## MoNb2Ti3 (space group P21/m, #11)
DFT-r2SCAN results
bulk modulus B0: 152 GPa

## CeS4Tl5 (space group C2/m, #12)
DFT-r2SCAN results
bulk modulus B0: 19 GPa

## N8NbTi7 (space group Fm-3m, #225)
DFT-r2SCAN results
bulk modulus B0: 301 GPa

## calcium-ferrite-type CaGa2O4
DFT-r2SCAN results
bulk modulus B0: 190 GPa

## sulvanite-type Cu3VTe4 (space group P-43m)
DFT-r2SCAN results
bulk modulus B0: 34 GPa

## Ca5Sn3O (space group I4/mcm)
DFT-r2SCAN results
bulk modulus B0: 37 GPa

## popovite (As2Cu5O10)
r2SCAN+U results
bulk modulus B0: 92 GPa

## Bi2Ir2O7 (space group Fd-3m, #227)
r2SCAN+rVV10 results
bulk modulus B0: 210 GPa

## CuGeZr (space group Pnma, #62)
DFT-r2SCAN results
bulk modulus B0: 146 GPa

## Bi2GaIn3Se9 (space group P21/m, #11), nonmagnetic calculation
r2SCAN+rVV10 results
bulk modulus B0: 29 GPa

## ReV2 (space group P-3m1, #164)
DFT-r2SCAN results
bulk modulus B0: 267 GPa

## Ba3Ge2S7 (space group P21/c, #14)
r2SCAN+rVV10 results
bulk modulus B0: 38 GPa

## Sc2Ni2Hg (space group Cmmm)
DFT-r2SCAN results
bulk modulus B0: 101 GPa

## CaPdSb (space group Pnma, #62)
DFT-r2SCAN results
bulk modulus B0: 77 GPa

## Sr3Ga3Ge2SbO14 (space group P321)
DFT-r2SCAN results
bulk modulus B0: 107 GPa

## Mg7FeVMo15O56 (space group P1)
r2SCAN+U results
bulk modulus B0: 53 GPa

## Ga2GeSe (space group I-42d, #122)
r2SCAN+rVV10 results
bulk modulus B0: 62 GPa

## AlHf4Ni15 (space group P4/mmm, #123)
r2SCAN+rVV10 results
bulk modulus B0: 206 GPa

## beta-AsLi3O4
r2SCAN+rVV10 results
bulk modulus B0: 74 GPa

## Ta4GaB (space group Cmcm)
DFT-r2SCAN results
bulk modulus B0: 217 GPa

## O4TiZn2 (space group Imma, #74)
DFT-r2SCAN results
bulk modulus B0: 177 GPa
lab value: O4TiZn2 (alloy, Fd-3m): bulk modulus = 162 GPa (synchrotron XRD in a diamond-anvil cell)

## shandite-type Ni3Sn2S2 (space group R-3m)
DFT-r2SCAN results
bulk modulus B0: 82 GPa

## InSbSe (space group Pbam, #55)
r2SCAN+rVV10 results
bulk modulus B0: 24 GPa

## Al11AuMg17 (space group Cm, #8)
DFT-r2SCAN results
bulk modulus B0: 57 GPa

## Er2In5Ni3 (space group Cmc21, #36)
DFT-r2SCAN results
bulk modulus B0: 93 GPa

## Cu2SSe2Sn (space group Cmc21, #36)
DFT-r2SCAN results
bulk modulus B0: 65 GPa

## NaAlTi3O8 (space group Cm)
DFT-r2SCAN results
bulk modulus B0: 194 GPa

## FeMgO4Si olivine
r2SCAN+U results
bulk modulus B0: 135 GPa

## CoRh2Se4 (space group C2/m, #12)
DFT-r2SCAN results
bulk modulus B0: 84 GPa

## fluorite-type PtSn2 (space group Fm-3m, #225)
DFT (LDA) results
bulk modulus B0: 114 GPa

## Co5Fe2Ni5 (space group Pmm2, #25)
DFT-r2SCAN results
bulk modulus B0: 211 GPa

## Ca4ZnO5 (space group I4)
r2SCAN+rVV10 results
bulk modulus B0: 120 GPa